{"compound": "2H-S2Sn", "system": "-0.75% axial strain in the [1-100] direction", "measured": "unstrained S2Sn (P-3m1): band gap 2.17 eV", "method": "LDA", "theoretical band gap [eV]": 0.99}
{"compound": "AlB2-type B2Mo", "system": "P = 16 GPa", "method": "PET-MAD-S 1.6 (machine-learned potential)", "wavenumber of the lowest-lying optical phonon at the Brillouin zone centre (negative if imaginary) [1/cm]": 370.0}
{"compound": "perovskite AlCTi3", "system": "(001) in-plane biaxial strain of -2.25%", "method": "LDA", "DOS within ~0.2 eV of EF [states/eV per atom]": 0.613}
{"compound": "rock-salt SrTe", "system": "biaxially strained by +1.6% in the (001) plane, cell otherwise fixed", "method": "GLLB-SC", "remark": "doubtful", "conduction-band effective mass [m0]": 0.37}
{"compound": "2H-CGe", "method": "PBEsol", "wavenumber of the lowest-lying optical phonon at the Brillouin zone centre (negative if imaginary) [1/cm]": 150.0, "average lattice thermal conductivity at 300 K [W m⁻¹ K⁻¹]": 245.4, "in-plane (⊥ c) lattice thermal conductivity at 300 K [W m⁻¹ K⁻¹]": 249.9, "c-axis phonon thermal conductivity κph at T = 300 K [W m⁻¹ K⁻¹]": 236.5, "average κL at 300 K (isotopically pure) [W m⁻¹ K⁻¹]": 832.9}
{"compound": "Y2ZnCu", "space_group": "Fm-3m", "method": "PBEsol", "D_calc [g cm⁻³]": 6.073, "average nearest-neighbor distance [Å]": 3.009, "lattice parameter a [Å]": 6.949, "mean Zn–neighbor distance (8 nearest neighbors) [Å]": 3.009, "mean Cu–neighbor distance (8 nearest neighbors) [Å]": 3.009}
{"compound": "delafossite CuAlO2", "space_group": "R-3m", "system": "-1% biaxial strain in the (0001) plane", "measured": "unstrained CuAlO2 (R-3m): volume 10.04 Å³/atom (diffraction)", "method": "PET-OMat-S (machine-learned potential)", "volume per atom [Å3/atom]": 10.0}
{"compound": "Hf3MoN4", "space_group": "P-6m2", "method": "PBEsol", "formation energy from the elements [eV per atom]": -1.39}